First-principles data

Formula	Space group	Case	Method	Remark	Result	experimental value
ThCl4	I41/amd	neutral Th vacancy, 30-atom cell, Cl-rich	DFT (LDA)	doubtful: it includes the strain energy of another functional's geometry	formation enthalpy 0.40 eV	-
Al6 Ta1 Ti1	Cmmm, No. 65	neutral antisite Ti on the Al sublattice (site 3 of 3), biaxially strained by +1.5% in the (001) plane (tetragonal {110}), cell of 32 atoms	DFT-PBE	-	electronic DOS in a window of about ±0.4 eV centered on the Fermi energy 0.356 states/eV per atom	-
Te1 Zn1	-	-	DFT-PBEsol	-	V/N 27.8 Å^3/atom	volume = 28.22 Å³/atom (diffraction)
O3 Si1 Zn1	C2/m, No. 12	neutral Zn vacancy, cell size N_atoms = 30	vdW-DF2	-	largest local spin magnetic moment μ_spin 0.311 μB	-